* Ru3 Si3 W1 Zr2 (Amm2, No. 38), biaxial ε∥ = -3%, (001) plane: MACE-MPA-0 (machine-learned potential) cell volume per atom 14.8 Å3/atom
* Cu3 F1 O4 S1 (P-43m, No. 215): SevenNet-l3i5 (machine-learned potential) cell volume per atom 11.2 Å3/atom
* RuGa (Immm): SG4 cell volume per atom 14.0 Å3/atom [experimental value: RuGa (Pm-3m): volume 13.64 Å³/atom (diffraction)]
* Cu2 Ga1 In1 Pt4 (I4/mmm, No. 139): PET-OMat-S (machine-learned potential) cell volume per atom 15.1 Å3/atom
* C1 V2 (P-3m1, No. 164): LDA cell volume per atom 10.3 Å3/atom [experimental value: C1 V2 (Pbcn): volume 10.99 Å³/atom (diffraction)]
* Pt2Au3 (R-3m): rMS-RPBEl cell volume per atom 16.2 Å3/atom
* C3 Si4 Sn7 (R3m, No. 160): GGA-PBEsol cell volume per atom 21.3 Å3/atom
* C4 Cr2 Ta1 W1 (C2/m, No. 12): HSE (remark: doubtful) cell volume per atom 10.0 Å3/atom
* S3 Se1 Ti2 (Pm, No. 6): rev-vdW-DF2 cell volume per atom 19.5 Å3/atom
* vanadium(IV) telluride (R3m, No. 160): optPBE-vdW cell volume per atom 27.0 Å3/atom [experimental value: VTe2 (C2/m): volume 24.47 Å³/atom (diffraction)]
* Y4AuHg (P4/mmm): GGA-PBEsol cell volume per atom 26.2 Å3/atom
* Ag8 In2 Sb1 (C2/m, No. 12): GGA-PBEsol cell volume per atom 19.1 Å3/atom
* Ag2 La4 Mg1 Zn1 (R-3m, No. 166), +1% uniaxial deformation along [0001]: r2SCAN+D3(BJ)-ATM cell volume per atom 28.0 Å3/atom
* C1 N1 Ti2 (P-3m1, No. 164): MACE-MPA-0 (machine-learned potential) cell volume per atom 9.8 Å3/atom
* GaAs (Cmcm): GGA-PBEsol cell volume per atom 19.2 Å3/atom [experimental value: GaAs (F-43m): volume 22.59 Å³/atom (diffraction)]
* NbP2 (C2/m): vdW-DF cell volume per atom 16.9 Å3/atom